Task: estimate the DFT-PBEsol result for MgGeSi2N4 [I-4] (at 4 GPa).
Answer: volume 11.1 Å³ per atom

Q: What does DFT-PBE give for MgCr4Te8 [R-3m]?
A: The volume is 27.2 Å³ per atom.

Q: What does WC give for SiSn [P63mc]?
A: The volume is 26.9 Å³ per atom.

Q: What does DFT-PBEsol give for CdPO3 [R3] (+1.2% uniaxial strain along [0001])?
A: The volume is 16.7 Å³ per atom.

Task: estimate the DFT-r2SCAN result for MoTiNiAl6 [P2] (at 7.5 GPa).
Answer: volume 14.2 Å³ per atom

Task: estimate the PBE+D3(BJ) result for Mg2SbSe2 [P63/mmc].
Answer: volume 24.1 Å³ per atom

Task: estimate the DFT (LDA) result for YNbO4 [P21/c] (-0.5% biaxial strain in the (100) plane).
Answer: volume 12.6 Å³ per atom
Measurements on unstrained YNbO4 (C2/c) find a volume of 12.22 Å³/atom (diffraction).

Task: estimate the DFT-PBE result for Ge4SSe7 [C2] (+1.5% biaxial strain in the (010) plane).
Answer: volume 29.8 Å³ per atom

Q: What does DFT-PBE give for spinel Sc2MnSe4?
A: The volume is 24.7 Å³ per atom.

Q: What does PET-MAD-S 1.6 (machine-learned potential) give for SiO2 [Ima2] (+0.8% biaxial strain in the (001) plane)?
A: The volume is 18.1 Å³ per atom.
When unstrained SiO2 (P3221) is measured, the volume is 12.56 Å³/atom (298 K, diffraction).

Task: estimate the PW91 result for Na4BaN2 [I41/amd] (at 2 GPa).
Answer: volume 21.2 Å³ per atom

Q: What does DFT-r2SCAN give for Ba2TiPbO6 [Amm2]?
A: The volume is 14.6 Å³ per atom.